When RbEr2Cu3Se5 in Cmcm is calculated with HSE06 (remark: 4f levels left out), the calculated min. direct gap is 2.24 eV.
When monoclinic C6H4Cl2CuN2S in P21/m is calculated with r2SCAN+rVV10, the calculated min. direct gap is 1.29 eV.
When rhombohedral Ca2Mg(NO3)6·12H2O in R-3 is calculated with HSE06, the calculated min. direct gap is 5.83 eV and the calculated band gap with SOC is 5.83 eV.
When tetragonal Sr5Te4Se in I4/mmm is calculated with HSE06, the calculated min. direct gap is 2.52 eV, the calculated band gap with SOC is 2.17 eV and the calculated Eg^dir (with SOC) is 2.23 eV.
When cubic K4(O2)6Cl in Im-3 is calculated with r²SCAN, the calculated min. direct gap is 0.62 eV.
We ran HSE06 on rhombohedral K2TlRhCl6 in R-3 and found that its calculated min. direct gap is 2.94 eV, its calculated band gap with SOC is 2.85 eV and its calculated Eg^dir (with SOC) is 2.87 eV.
We ran HSE06 on tetragonal Tl2HgSnSe4 in I-42m and found that its calculated min. direct gap is 1.13 eV, its calculated band gap with SOC is 0.91 eV and its calculated Eg^dir (with SOC) is 0.91 eV. As measured, Tl2HgSnSe4 (I-42m) has a band gap of 1.26 eV.
We ran r²SCAN on monoclinic Li5PaSe5 in C2/m and found that its calculated min. direct gap is 1.68 eV and its calculated band gap with SOC is 1.45 eV.
When monoclinic MgSb2Se4 in C2/m is calculated with HSE06, the calculated min. direct gap is 1.01 eV, the calculated band gap with SOC is 0.82 eV and the calculated Eg^dir (with SOC) is 0.91 eV.
When monoclinic Ba2Ag(PO4)2 in C2/m is calculated with HSE06, the calculated min. direct gap is 2.29 eV.
When monoclinic Li2CeBiS4 in P2/m is calculated with r²SCAN, the calculated min. direct gap is 0.84 eV.
We ran HSE06 on tetragonal Fe3VSe4 in P-4 and found that its calculated min. direct gap is 1.68 eV.
When triclinic KFe2O4(O2) in P-1 is calculated with r2SCAN+U, the calculated min. direct gap is 0.95 eV.
When orthorhombic lanthanum oxyfluoride (LaOF) in Pnma is calculated with HSE06, the calculated min. direct gap is 6.56 eV and the calculated band gap with SOC is 6.49 eV.
When K3Er2YS6 in C2/m is calculated with HSE06 (remark: 4f levels left out), the calculated min. direct gap is 3.71 eV.
When C8H8Cu3Na2O16 in P-1 is calculated with HSE06, the calculated min. direct gap is 3.49 eV.
When Rb3LiU2Te6 in C2/m is calculated with HSE06, the calculated min. direct gap is 1.92 eV.
When shimazakiite-4O (calcium pyroborate) is calculated with GW (G₀W₀@r2SCAN), the calculated min. direct gap is 7.93 eV, the Z(VBM) is 0.80 and the Z factor at the conduction band edge is 0.87.
We ran HSE06 on SrMgGe in P4/nmm and found that its calculated min. direct gap is 0.20 eV and its calculated band gap with SOC is 0.00 eV.
When Sr2AlSbO6 in Fm-3m is calculated with HSE06, the calculated min. direct gap is 4.13 eV, the calculated band gap with SOC is 4.13 eV and the calculated Eg^dir (with SOC) is 4.13 eV.
We ran HSE06 on monoclinic C10H15N3O2 in P2/c and found that its calculated min. direct gap is 2.27 eV and its calculated band gap with SOC is 2.27 eV.
When monoclinic RbCoPuCl6 in C2 is calculated with r2SCAN+U+rVV10, the calculated min. direct gap is 1.11 eV and the calculated band gap with SOC is 0.96 eV.
When triclinic K2Mn3O7 in P-1 is calculated with HSE06, the calculated min. direct gap is 3.43 eV.
When monoclinic Er4OsBr4 in C2/c is calculated with HSE06 (remark: 4f levels left out), the calculated min. direct gap is 1.35 eV, the calculated band gap with SOC is 1.17 eV and the calculated Eg^dir (with SOC) is 1.21 eV.
When monoclinic Na2NiHfO4 in P2/m is calculated with HSE06, the calculated min. direct gap is 4.87 eV and the calculated band gap with SOC is 4.85 eV.
We ran r²SCAN on tetragonal Gd2GeMoO8 in I-4 and found that its calculated min. direct gap is 2.96 eV.
We ran HSE06 on Ir2Te2BrCl in Pmm2 and found that its calculated min. direct gap is 0.28 eV, its calculated band gap with SOC is 0.36 eV and its calculated Eg^dir (with SOC) is 0.42 eV.
We ran r2SCAN+U on barbosalite (Fe3(PO4)2(OH)2) and found that its calculated min. direct gap is 1.30 eV.
When MnBPO4(OH)2 in P3121 is calculated with r2SCAN+U, the calculated min. direct gap is 4.89 eV.
We ran HSE06 on stannite-type Cu2HgGeTe4 and found that its calculated min. direct gap is 0.42 eV, its calculated band gap with SOC is 0.13 eV and its calculated Eg^dir (with SOC) is 0.17 eV.
When Ba2B2O5 in Immm is calculated with HSE06, the calculated min. direct gap is 4.55 eV and the calculated band gap with SOC is 4.55 eV.
We ran GW (G₀W₀@r2SCAN) on hexagonal SrIn2P2 in P63/mmc and found that its calculated min. direct gap is 1.12 eV, its Z(VBM) is 0.77, its Z factor at the conduction band edge is 0.78, its calculated band gap with SOC is 1.12 eV and its calculated Eg^dir (with SOC) is 1.12 eV.